At the HSE level, Ba3P2 in I-42d shows a calculated band gap of 0.66 eV.
At the r²SCAN level, Ir3Ti2Mg in P-3m1 shows a calculated band gap of 0.00 eV.
According to HSE, olivine-type Mg2SiSe4 has a calculated band gap of 3.06 eV.
At the r2SCAN+rVV10 level, Be in P6_3/mmc shows a calculated band gap of 0.00 eV. Experiment gives it a band gap of 0 eV (a metal, no gap).
According to DD-r2SCANH with spin-orbit coupling, MgAg2SiTe4 in I-4 has a calculated band gap of 1.80 eV.
According to HSE, Ga2Cu2Te3Se in C2 has a calculated band gap of 1.28 eV.
According to HSE, Ti2SrBaO6 in I4mm has a calculated band gap of 3.34 eV. Experimentally, Ba0.5Sr0.5TiO3 (alloy, Pm-3m) has an optical gap of 3.96 eV (film).
At the r²SCAN level, MoAl11Sr8O24Se2 in P1 shows a calculated band gap of 0.96 eV.
According to HSE, Cr12MnBa17S36 in P1 has a calculated band gap of 1.58 eV.
At the DD-r2SCANH with spin-orbit coupling level, Ga2CuAsS2 in I-4m2 shows a calculated band gap of 1.06 eV.
At the HSE level, TcMo2Se3 in P2_1/m shows a calculated band gap of 0.00 eV.
According to G0W0 with spin-orbit coupling, KSbTe2 in R-3m has a calculated band gap of 1.18 eV.
According to r²SCAN, Y2Ni2Cu in Immm has a calculated band gap of 0.00 eV.
According to HSE, MgGeO3 ilmenite has a calculated band gap of 5.94 eV. When MgGeO3 (Pbca) is measured, the optical gap is 5.68 eV (polycrystal, 295 K, diffuse reflectance).
At the r2SCAN+rVV10 level, Bi2SiO5 in Cmc21 shows a calculated band gap of 3.24 eV.
At the HSE06+D3 level, As2S3 in P-1 shows a calculated band gap of 1.79 eV. Experimentally, As2S3 (monoclinic alpha (orpiment), P21/c) has a band gap of 2.7 eV (optical absorption).